How well do first-principles methods describe rock-salt HfC (Fm-3m)?

Resistivity at 300 K. Calculations give 14.88 μΩ cm with the Boltzmann equation for a metal (on r2SCAN's electron-phonon coupling, with PBEsol's spin-orbit correction), 13.45 μΩ cm with PBEsol, 13.1 μΩ cm with r2SCAN and 15 μΩ cm with PBEsol + SOC. Experiment gives 40 μΩ cm (cubic, 293 K).

Lattice constant a. Calculations give 4.682 Å with rVV10, 4.64 Å with r2SCANh, 4.611 Å with revPBE+D3, 4.679 Å with B3LYP, 4.607 Å with PBEsol, 4.606 Å with AM05, 4.651 Å with r2SCAN-L, 4.627 Å with r2SCAN+D3, 4.642 Å with PBE0, 4.634 Å with r2SCAN, 4.578 Å with LDA, 4.63 Å with HSE06, 4.652 Å with PBE and 4.732 Å with vdW-DF2. Measurements give 4.641 Å, 4.64 Å and 4.638 Å.

Bulk modulus. Calculations give 253 GPa with vdW-DF-cx, 255.4 GPa with AM05, 227.2 GPa with PET-OMAD-S (machine-learned potential), 231 GPa with PET-OMat, Reuss's bound at 300 K, on a structure that the potential relaxed and DFT didn't, 248 GPa with PBE0, 268.1 GPa with LDA, 249 GPa with r2SCANh, 246 GPa with r2SCAN, 255.4 GPa with PBEsol, 220 GPa with BLYP, 239 GPa with r2SCAN, Reuss's bound at 300 K, 245 GPa with revPBE+D3, 248 GPa with r2SCAN+D4 and 256.7 GPa with SevenNet-0 (machine-learned potential). Experiment gives 242 GPa (room-temperature experiment of Brown et al. 1966).

C11. Calculations give 580.9 GPa with LDA, 557 GPa with MS2, 534 GPa with r2SCAN+rVV10, 545 GPa with revTPSS, 494.6 GPa with rVV10, 581 GPa with HSE06+D3, 541.7 GPa with WC, 451 GPa with BLYP, 533 GPa with HSE06, 533 GPa with PBE+D3, 534 GPa with r2SCAN, 501.3 GPa with PBE+SOC, 513.4 GPa with PBE and 536 GPa with PBE0. Measurements give 500 GPa.

Formation energy. Calculations give -1.097 eV/atom with r2SCAN, -0.985 eV/atom with PBE, -1.028 eV/atom with HSE06, -1.025 eV/atom with PBE0, -0.975 eV/atom with MS2, -1.028 eV/atom with LDA, -1.007 eV/atom with PBEsol, -1.088 eV/atom with SCAN, -0.899 eV/atom with BLYP, -1.011 eV/atom with PET-OMAD-S (machine-learned potential), -1.143 eV/atom with r2SCAN+SOC, -1.055 eV/atom with vdW-DF-cx, -1.042 eV/atom with RPA@r2SCAN and -1.078 eV/atom with optB86b-vdW. Experiment gives -230.3 kJ/mol, or -1.193 eV/atom (formation enthalpy, B1, 298 K) and -226 kJ/mol, or -1.17 eV/atom (formation enthalpy, 298 K).

Young's modulus. Calculations give 472 GPa with r2SCAN+D3, 482 GPa with PBE0, 462 GPa with PBEsol, 440.6 GPa with PBE, 463 GPa with r2SCAN, 493 GPa with HSEsol, 406 GPa with BLYP, 477 GPa with HSE06, 450 GPa with optB86b-vdW, 466.1 GPa with AM05, 478.3 GPa with LDA, 460 GPa with revPBE+D3, 444.8 GPa with optB88-vdW and 455 GPa with revTPSS. In the lab it is 460 GPa and 424 GPa (rock salt).